Calculated properties

Q: What does DFT (LDA) give for monoclinic lutetium pyrosilicate [C2/m]?
A: The volume per atom is 12.3 Å³/atom.
As measured, it has a volume of 12.51 Å³/atom (293 K, diffraction).

Q: What does MS2 give for tetragonal YRh2B2C [I4/mmm]?
A: The electronic DOS in a window of about ±0.2 eV centered on the Fermi energy is 0.303 states/eV per atom.